scheelite-type SrMoO$_4$ / DFT (PBEsol) / elastic constant C44 34.28 GPa / highest zone-centre vibration of the computed cell 880.8 cm⁻¹ / Poisson's ratio (Hill average) 0.297 / longitudinal speed of sound in a polycrystal 4.966 km/s / transverse speed of sound in a polycrystal 2.670 km/s / elastic Debye temperature 364.7 K [observed: C44 34.9 GPa (ultrasound velocities), Poisson's ratio 0.278 (298 K, Hill average from single-crystal elastic constants, ultrasonic pulse), longitudinal speed of sound 5.079 km/s (Hill average from single-crystal elastic constants, ultrasonic pulse), transverse speed of sound 2.83 km/s (298 K, Hill average from single-crystal elastic constants, ultrasonic pulse), Debye temperature 252 K (scheelite, from elastic constants)]
tetragonal ordered Sc$_{0.5}$In$_{0.5}$N (space group P4/nmm) / PET-OMat-S (machine-learned potential) / elastic constant C44 123.7 GPa / Poisson's ratio (Hill average) 0.246 / longitudinal speed of sound in a polycrystal 7.125 km/s / transverse speed of sound in a polycrystal 4.133 km/s / elastic Debye temperature 591.6 K
tetragonal ordered In$_{0.75}$Ga$_{0.25}$Sb (space group I$\bar{4}$2m) / DFT (PBEsol) / elastic constant C44 29.64 GPa / Poisson's ratio (Hill average) 0.282 / Vickers hardness (empirical estimate) 3.441 GPa / longitudinal speed of sound in a polycrystal 3.640 km/s / transverse speed of sound in a polycrystal 2.005 km/s / elastic Debye temperature 207.4 K
tetragonal TiW$_2$Sb (titanium tungsten antimonide) (space group P4$_2$/mmc) / SevenNet-0 (machine-learned potential) / elastic constant C44 32.37 GPa / Poisson's ratio (Hill average) 0.382 / longitudinal speed of sound in a polycrystal 4.740 km/s / transverse speed of sound in a polycrystal 2.075 km/s / elastic Debye temperature 270.7 K
KLiSe (space group P4/nmm) / PET-OMAD-S (machine-learned potential) / elastic constant C44 13.68 GPa / Poisson's ratio (Hill average) 0.242 / longitudinal speed of sound in a polycrystal 3.938 km/s / transverse speed of sound in a polycrystal 2.298 km/s / elastic Debye temperature 263.9 K
tetragonal DyCoSi$_3$ (dysprosium cobalt silicide) (space group I4mm) / MACE-MPA-0 (machine-learned potential) / elastic constant C44 60.81 GPa / Poisson's ratio (Hill average) 0.287 / longitudinal speed of sound in a polycrystal 5.680 km/s / transverse speed of sound in a polycrystal 3.106 km/s / elastic Debye temperature 411.4 K
Cd2Hg2ZnTe5 (space group R3m) / Stillinger-Weber (force field) / elastic constant C44 14.63 GPa / Poisson's ratio (Hill average) 0.328 / longitudinal speed of sound in a polycrystal 3.174 km/s / transverse speed of sound in a polycrystal 1.606 km/s / elastic Debye temperature 167.7 K
rhombohedral Mn-Nb compound Mn$_2$Nb$_5$ (space group R$\bar{3}$m) / SevenNet-l3i5 (machine-learned potential) / elastic constant C44 18.55 GPa / Poisson's ratio (Hill average) 0.429 / longitudinal speed of sound in a polycrystal 5.106 km/s / transverse speed of sound in a polycrystal 1.797 km/s / elastic Debye temperature 240.6 K
rhombohedral In$_2$Al$_2$PSb$_3$ (space group R3m) / MACE-MPA-0 (machine-learned potential) / elastic constant C44 18.57 GPa / Poisson's ratio (Hill average) 0.312 / Vickers hardness (empirical estimate) 3.170 GPa / longitudinal speed of sound in a polycrystal 4.064 km/s / transverse speed of sound in a polycrystal 2.124 km/s / elastic Debye temperature 226.9 K
tetragonal Cd$_2$SnSiP$_4$ (space group I$\bar{4}$) / PET-OMat-S (machine-learned potential) / elastic constant C44 45.79 GPa / Poisson's ratio (Hill average) 0.277 / longitudinal speed of sound in a polycrystal 4.983 km/s / transverse speed of sound in a polycrystal 2.770 km/s / elastic Debye temperature 318.9 K
tetragonal Ag-Cu-Al compound AgCu$_2$Al (space group I$\bar{4}$m2) / PET-OMat-S (machine-learned potential) / elastic constant C44 53.90 GPa / Poisson's ratio (Hill average) 0.384
tetragonal Ca-Pd-Au-Ag compound CaPdAuAg (space group I$\bar{4}$m2) / PET-MAD-S 1.6 (machine-learned potential) / elastic constant C44 43.09 GPa / Poisson's ratio (Hill average) 0.366 / longitudinal speed of sound in a polycrystal 3.386 km/s / transverse speed of sound in a polycrystal 1.557 km/s / elastic Debye temperature 196.5 K
tetragonal In$_2$BSb$_3$ (space group I$\bar{4}$m2) / PET-OMAD-S (machine-learned potential) / elastic constant C44 27.66 GPa / Poisson's ratio (Hill average) 0.321 / Vickers hardness (empirical estimate) 3.386 GPa / longitudinal speed of sound in a polycrystal 3.781 km/s / transverse speed of sound in a polycrystal 1.942 km/s / elastic Debye temperature 212.8 K
Pd2InAl (space group P4/mmm) / MACE-MPA-0 (machine-learned potential) / elastic constant C44 40.44 GPa / Poisson's ratio (Hill average) 0.369 / longitudinal speed of sound in a polycrystal 4.272 km/s / transverse speed of sound in a polycrystal 1.943 km/s / elastic Debye temperature 257.9 K
hexagonal Ba-La-Ga compound BaLaGa$_4$ (space group P6/mmm) / PET-OMat-S (machine-learned potential) / elastic constant C44 27.80 GPa / Poisson's ratio (Hill average) 0.207 / longitudinal speed of sound in a polycrystal 3.960 km/s / transverse speed of sound in a polycrystal 2.406 km/s / elastic Debye temperature 264.4 K
K4H3F (space group I4/mmm) / PET-MAD-S 1.6 (machine-learned potential) / elastic constant C44 10.20 GPa / Poisson's ratio (Hill average) 0.207 / longitudinal speed of sound in a polycrystal 4.523 km/s / transverse speed of sound in a polycrystal 2.749 km/s / elastic Debye temperature 327.1 K
trigonal Ag$_2$NaTa$_3$O$_9$ (silver sodium tantalum oxide) (space group P$\bar{3}$m1) / MACE-MPA-0+D3(BJ) (machine-learned potential) / elastic constant C44 123.1 GPa / Poisson's ratio (Hill average) 0.298 / longitudinal speed of sound in a polycrystal 6.299 km/s / transverse speed of sound in a polycrystal 3.377 km/s / elastic Debye temperature 482.5 K
tetragonal Ba-Ca-Cu compound BaCaCu (space group I4mm) / PET-OMAD-S (machine-learned potential) / elastic constant C44 9.72 GPa / Poisson's ratio (Hill average) 0.276 / longitudinal speed of sound in a polycrystal 2.950 km/s / transverse speed of sound in a polycrystal 1.640 km/s / elastic Debye temperature 171.5 K
hexagonal MgCuP (magnesium copper phosphide) (space group P$\bar{6}$2m) / PET-OMAD-S (machine-learned potential) / elastic constant C44 46.00 GPa / Poisson's ratio (Hill average) 0.257 / longitudinal speed of sound in a polycrystal 6.175 km/s / transverse speed of sound in a polycrystal 3.532 km/s / elastic Debye temperature 480.8 K
SrCuGe3 (space group I4mm) / MACE-MPA-0 (machine-learned potential) / elastic constant C44 20.94 GPa / Poisson's ratio (Hill average) 0.350 / longitudinal speed of sound in a polycrystal 3.615 km/s / transverse speed of sound in a polycrystal 1.735 km/s / elastic Debye temperature 211.3 K
BaZnS2 (space group R-3m) / PET-OMat-S (machine-learned potential) / elastic constant C44 2.09 GPa / Poisson's ratio (Hill average) 0.407
TaNiCuAl (space group F-43m) / WC / elastic constant C44 99.42 GPa / Poisson's ratio (Hill average) 0.359 / longitudinal speed of sound in a polycrystal 5.196 km/s / transverse speed of sound in a polycrystal 2.438 km/s / elastic Debye temperature 344.2 K
TaAg2In (space group F-43m) / DFT (PBEsol) / elastic constant C44 59.77 GPa / Drude plasma energy (mean over directions) 3.509 eV / resistivity times mean free path, ρλ (mean over directions) 16.75 10⁻¹⁶ Ω m² / Poisson's ratio (Hill average) 0.393
cubic Nb-W-Cr compound NbWCr$_2$ (space group Fm$\bar{3}$m) / DFT (LDA) / elastic constant C44 79.42 GPa / Poisson's ratio (Hill average) 0.328 / longitudinal speed of sound in a polycrystal 5.993 km/s / transverse speed of sound in a polycrystal 3.034 km/s / elastic Debye temperature 424.7 K